First-principles data

| Crystal | Space group | Case | expt. | Method | Remark | Highest Γ-point phonon frequency [cm-1] |
|---|---|---|---|---|---|---|
| GeSi5N8 | R-3m | +0.75% biaxial strain in the (0001) plane | - | PBEsol | without LO-TO splitting | 909 |
| anatase HfO$_2$ | - | - | HfO2 (P21/c): highest zone-centre phonon 773 cm⁻¹ (Raman scattering) | PBEsol | without LO-TO splitting | 659 |
| Al$_2$Co | P$\bar{3}$m1 | - | - | MACE-MPA-0 (machine-learned potential) | without LO-TO splitting | 300 |
| ThO2 | Fm-3m | -1% biaxial strain in the (001) plane | ThO2 (Fm-3m): highest zone-centre phonon 466 cm⁻¹ (by Raman spectroscopy, on a single crystal) | PBEsol | without LO-TO splitting | 467 |
| SnGeSb4S8 | Cm | - | - | SevenNet-0 (machine-learned potential) | without LO-TO splitting | 277 |
| HgPbS$_2$ | R$\bar{3}$m | at 8 GPa | - | PET-OMAD-S (machine-learned potential) | without LO-TO splitting | 261 |
| hcp Rh | P63/mmc | - | - | GFN1-xTB (tight binding) | without LO-TO splitting | 180 |
| AgW | Cmmm | - | - | r2SCAN | without LO-TO splitting | 171 |
| FeSi-type RuSi | - | -0.75% biaxial strain in the (001) plane | - | r2SCAN | without LO-TO splitting | 451 |
| ZrHfCl$_4$F$_4$ | P2 | - | - | LDA | without LO-TO splitting | 676 |
| rock-salt PbTe | Fm-3m | - | highest zone-centre phonon 18 cm⁻¹ (rock salt, 5 K, optical spectroscopy) | PBE | without LO-TO splitting | 31 |
| InSc$_4$AlN$_6$ | C2/m | - | - | MACE-MPA-0+D3(BJ) (machine-learned potential) | without LO-TO splitting | 639 |
| Ga2AlAs2Sb | P3m1 | - | - | MACE-MPA-0 (machine-learned potential) | without LO-TO splitting | 325 |
| Hg2SeTe | R3m | on the lattice of Cd2SeTe | - | PET-OMat-S (machine-learned potential) | without LO-TO splitting | 153 |
| AlGaScN$_3$ | P3m1 | - | - | PBEsol | without LO-TO splitting | 701 |
| zinc-blende SiGe | - | +2.4% biaxial strain in the (110) plane, other dimensions held | Si0.5Ge0.5 (diamond-type random alloy, Fd-3m): highest zone-centre phonon 490 cm⁻¹ (film, 300 K, Raman scattering) | Tersoff (force field) | without LO-TO splitting | 427 |